Calculated properties

orthorhombic Pb₃O₄ (Pbam), In replacing Pb (site 1 of 2), site fraction 1/12
functional: HSE06
calculated widest gap near the Fermi level: 1.490 eV
calculated gap between filled and empty levels: 0.000 eV
lab value: undoped Pb3O4 (red lead, P42/mbc): band gap = 2.14 eV

Ruddlesden–Popper Sr₃Ti₂O₇, Sn replacing Ti, site fraction 1/8
functional: r2SCAN+rVV10
calculated widest gap near the Fermi level: 2.388 eV
calculated gap between filled and empty levels: 2.388 eV
lab value: undoped Sr3Ti2O7 (I4/mmm): band gap = 3.14 eV (powder, UV-visible diffuse reflectance)

monoclinic CaBi₂O₄ (C2/m), Sb replacing Bi, site fraction 1/8
functional: v2-sregTM
calculated widest gap near the Fermi level: 1.775 eV
calculated gap between filled and empty levels: 1.775 eV

Mg2GeO4 (Imma)
functional: PBEsol
calculated widest gap near the Fermi level: 2.990 eV
calculated gap between filled and empty levels: 2.990 eV
lab value: Mg2GeO4 (spinel, Fd-3m): optical gap = 5.1 eV (film, spectroscopic ellipsometry)

orthorhombic Cu₂HgSnSe₄ (Pmn2₁)
functional: AM05
calculated widest gap near the Fermi level: 0.312 eV
lab value: Cu2HgSnSe4 (stannite, I-42m): band gap = 0.17 eV (300 K, direct)

monoclinic HAlSO₅ (C2/c), Ga replacing Al, site fraction 1/4
functional: DD-RSH-CAM
calculated widest gap near the Fermi level: 10.53 eV
calculated gap between filled and empty levels: 10.53 eV

reidite (ZrSiO₄), C replacing O, site fraction 1/16
functional: LDA
remark: doubtful
calculated widest gap near the Fermi level: 1.312 eV
lab value: undoped ZrSiO4 (I41/amd): band gap = 7.1 eV (estimate from synchrotron-excited luminescence spectra)

rhombohedral KNa₂ScBr₆ (R3)
functional: DD-r2SCANH
calculated widest gap near the Fermi level: 6.689 eV
calculated gap between filled and empty levels: 6.689 eV

In2Ga2P3As (Amm2), neutral O interstitial, 32-atom cell
functional: N12-SX
calculated widest gap near the Fermi level: 1.715 eV
calculated gap between filled and empty levels: 1.715 eV

β-Sr₂SiO₄, Ru replacing Sr (17-fold site), site fraction 1/8
functional: HSE06
calculated widest gap near the Fermi level: 2.704 eV
calculated gap between filled and empty levels: 2.704 eV
net spin moment of the cell: 4 μB
largest spin moment on one atom: 2.911 μB

tetragonal Mg₂TiO₄ (P4₁22), Fe replacing Ti, site fraction 1/4
functional: M06-2X
remark: doubtful
calculated widest gap near the Fermi level: 5.727 eV

HfSnPt2S8 (P1), neutral S-on-Pt antisite (site 2 of 2), 24-atom cell
functional: HSE06+D3(BJ)
calculated widest gap near the Fermi level: 1.478 eV
calculated gap between filled and empty levels: 1.478 eV

tetragonal InGa₄BAs₆ (P-4m2), Pb replacing In, site fraction 1/4
functional: HSE06
calculated widest gap near the Fermi level: 0.337 eV
calculated gap between filled and empty levels: 0.000 eV

tetragonal BeCd₄S₅ (I-4)
functional: HSE06
calculated widest gap near the Fermi level: 2.616 eV
calculated gap between filled and empty levels: 2.616 eV

monoclinic Cd₆SSe₂Te₃ (Cm)
functional: PBEsol
calculated widest gap near the Fermi level: 0.302 eV
calculated gap between filled and empty levels: 0.302 eV

trigonal CsGeBiBr₆ (P312), Te replacing Br, site fraction 1/18
functional: B3PW91
calculated widest gap near the Fermi level: 1.881 eV
calculated gap between filled and empty levels: 1.742 eV
net spin moment of the cell: 1 μB
largest spin moment on one atom: 0.545 μB

NiTa2O6 (P42/mnm), Sn substituting for Ta, 1 in 8
functional: HSE06
remark: doubtful: the moment doesn't fit the electron count, so bands are partly filled on this k-mesh
calculated widest gap near the Fermi level: 1.330 eV
calculated gap between filled and empty levels: 0.000 eV
net spin moment of the cell: 6 μB
largest spin moment on one atom: 1.736 μB

tetragonal Ga₂S₂Te (I4₁md), Ag replacing Ga, site fraction 1/12
functional: PBEsol
calculated widest gap near the Fermi level: 0.745 eV
calculated gap between filled and empty levels: 0.726 eV

rhombohedral Cu₃NbSe₃Te (R3m), neutral Te vacancy defect, 32-atom host supercell
functional: HSE06
calculated widest gap near the Fermi level: 1.715 eV
calculated gap between filled and empty levels: 1.715 eV

stibnite Sb₂S₃, Se replacing S (2-fold site), site fraction 1/24
functional: r2SCAN+D3(BJ)
calculated widest gap near the Fermi level: 1.463 eV
calculated gap between filled and empty levels: 1.463 eV
lab value: undoped Sb2S3 (orthorhombic stibnite, Pnma): band gap = 1.7 eV (single crystal, optical absorption)

wolframite-type GaTaO4 (P2/c), Zn substituting for Ta, 1 in 4
functional: HSE06
calculated widest gap near the Fermi level: 3.069 eV
calculated gap between filled and empty levels: 0.500 eV
net spin moment of the cell: 3 μB
largest spin moment on one atom: 0.738 μB
lab value: undoped GaTaO4 (P2/c): band gap = 4.61 eV (powder, diffuse reflectance)

monoclinic Sr₂AgAuO₄ (C2/m), neutral native O interstitial, 24-atom host supercell
functional: B3LYP
remark: doubtful
calculated widest gap near the Fermi level: 1.150 eV

cubic MgMnCr₄Se₈ (F-43m), neutral native Mg interstitial, 28-atom host supercell
functional: DSH
remark: doubtful
calculated widest gap near the Fermi level: 0.533 eV
calculated gap between filled and empty levels: 0.533 eV

rhombohedral NiSnF₆ (R-3)
functional: evGW@r2SCAN
calculated widest gap near the Fermi level: 7.707 eV
calculated gap between filled and empty levels: 7.707 eV